According to LDA on PBEsol geometries, a random distribution of silicon vacancies in titanium silicide TiSi₂ [Fddd] (6.2 per 100 lattice sites, or 9% of the Si sites) has a density of states at the Fermi level of 0.52 states/(eV atom). At the r2SCAN+rVV10 level, wurtzite Al0.83Sc0.17N with La on 2.08% of the cation sites (stress-free, one quasi-random Al39Sc8LaN48 cell) shows a mean Bader charge of Al of 2.50 e, a mean Bader charge of La of 1.77 e, a mean Bader charge of Sc of 1.88 e and a mean Bader charge of N of -2.38 e. According to r2SCAN + dilute-defect thermodynamics with r2SCAN vibrations, Ti vacancy in Ti5Si3 [P63/mcm] (site of multiplicity 4 and symmetry 3.2) (remark: this method missed its lab check on diffusion in compounds; uses lower magnetic states in which it wasn't relaxed) has a log10 of the equilibrium concentration per lattice site at 400 °C (stoichiometric crystal) of -19.0, a log10 of the equilibrium concentration per lattice site at 400 °C (0.2 at.% excess Si) of -13.5 and a log10 of the equilibrium concentration per lattice site at 400 °C (0.2 at.% excess Ti) of -22.5. According to CCSD(T)//ωB97X-D3(BJ), the gas-phase ligand exchange InF3 + AlH3 → InHF2 + AlH2F (remark: not checked against measurements) has a reaction enthalpy at 298 K of -172.6 kJ/mol. According to transition-state theory on r2SCAN+rVV10, one H2 molecule in amorphous Si2N2O (at one cell's bottleneck, in a ring of 7 Si, 5 N and 2 O atoms, centred 1.96 Å from the nearest atom of the undisturbed glass, closest contact H to O 1.99 Å) (remark: not checked against measurements; a learned potential made the glass; uncertain by an order of magnitude or more; a real film may be far more permeable) has a log10 of the permeability in mol/(m s Pa) (that cell's, dilute gas, 25 °C) of -35.4, a log10 of the permeability in mol/(m s Pa) (that cell's, dilute gas, 200 °C) of -27.3, a log10 of the permeability in mol/(m s Pa) (that cell's, dilute gas, 400 °C) of -23.2 and a log10 of the permeability in mol/(m s Pa) (that cell's, dilute gas, 900 °C) of -18.9. At the RPBE ΔSCF on r2SCAN+rVV10 geometries level, a C atom (bonded to O and 2 C, and to O of the surface) of intact adsorbed acetylacetone (enol) on (2×2)-O_fcc/Ir(111) at θ_O = 0.25 (coverage 0.98 per nm²) (remark: not checked against measurements; a bond of the surface opens) shows a core-level C 1s binding-energy shift (relative to C bonded to O and 2 C in gaseous Hacac, 1.31, 1.38 and 1.49 Å from its heavy neighbours, after adding the adsorbate-free surface's work function) of -0.54 eV. At the r2SCAN+rVV10 with HSE06 band edges level, a B dopant on a Se site in cristobalite-like GeSe₂ [I4̄2d] (in the growth that favours it most, with chemical potentials relative to the elements of -0.11 eV for B and -0.42 eV for Se) (remark: not checked against measurements) shows a formation energy with Fermi level at valence band top (charge -1) of 3.66 eV, a formation energy with Fermi level at valence band top (charge -2) of 5.55 eV, a formation energy with Fermi level at valence band top (charge -3) of 7.42 eV and a formation energy with Fermi level in mid gap of 2.48 eV. According to LAK, interstitial O in a stack of amorphous HfO2 between TiN(001) electrodes (6.3 Å from the electrode's outer plane at interface 1, in the amorphous HfO2, 8.6×10¹³ per cm²) (remark: one site in one model) has a charge state at the electrode's Fermi level of -2 e, a number of Bader electrons that the electrode gains from the defect of -0.90 and a Bader charge of the O atom of -1.34 e. As measured, LiIrGa2 (Fm-3m) has a = 6.032 Å (295 K, powder X-ray diffraction). According to RPBE, full-Heusler LiIrGa₂ has a lattice constant a of 6.1426 Å. At the optB88-vdW//rev-vdW-DF2 level, the reaction RuCp2* → Ru(Cp)* + (Cp)* on Ru(0001) precovered with 10.1 O per nm² (1.59 nm² cell) (remark: the same calculation in rev-vdW-DF2 missed its lab check on clean surfaces' barriers; DFT didn't follow the whole path; it binds differently on the clean surface; the clean surface's value is doubtful) shows an energy of the transition state less that on the clean surface, both relative to the gas of 0.64 eV. At the DFT (r2SCAN) level, a H interstitial defect in ZB GaAs (charge -1, C3v symmetry, local vibrational mode: the highest of 2, mainly a stretch of Ga-H) shows a share of the mode's kinetic energy (on the defect's H) of 0.99 and an angle of the motion from a ⟨111⟩ direction (for the defect's H) of 0 degrees. According to optB88-vdW//rev-vdW-DF2, the reaction Al(N(CH3)2)3Cl* → Al(N(CH3)2)2Cl* + N(CH3)2* on Al-terminated θ-CuAl2(001) (remark: this method puts whole depositions too far uphill) has a reaction energy (each species adsorbed separately) of -0.04 eV. At the ωB97M-V//r2SCAN+rVV10 level, the reaction OH* + aniline → NHPh* + H2O (surface group's replacement) on hydroxylated (101) surface of α-cristobalite SiO₂, 4.9 OH nm⁻², all single silanols (1.63 nm² cell) (remark: not checked against measurements) shows an adsorption energy before reaction (negative if bound) of -0.81 eV, a reaction energy (from the separated reactants to the separated products) of 0.19 eV, a reaction energy (from the separated reactants to the separated products, at the best site found) of 0.12 eV, a reaction energy (from the separated reactants to the adsorbed products, before desorption) of -0.05 eV and a desorption energy of the gaseous product of 0.24 eV. At the HSE06 (relaxed in HSE06) level, oxygen vacancy in amorphous gallium–zinc oxide (Ga:Zn atomic ratio 1:1) (162-atom sample no. 7, Fermi level at the conduction band minimum, against ½O2) (remark: a learned potential made the glass; not checked against measurements) shows a formation energy at the most stable site (charge +2) of 3.31 eV and a formation energy at the most stable site (charge 0) of 3.03 eV. According to r2SCAN molecular dynamics, the recoil ejection of NH from the surface of β-Si3N4(0001) with 6.0 Cl and 6.0 NH per nm² (kick along the outward normal to the group NH as a whole, which has 2 N-Si bonds to the surface and whose N lies 1.88 Å below the highest atom, 1.50 nm² cell at 0 K, one trajectory after a recoil of 11.86 eV) has a kinetic energy of the NH along the normal (at 150.34 fs) of 0.08 eV, a kinetic energy of the NH along the normal (at 190.84 fs) of 0.16 eV and a kinetic energy of the NH along the normal (at 222.34 fs) of 0.22 eV. At the PBE0-D3(BJ) level, gaseous GaH shows a Ga-H distance (centre to ligand) of 1.674 Å, an intrinsic atomic orbital charge on the central Ga of 0.20 e and a Bader charge on the central Ga of 0.51 e.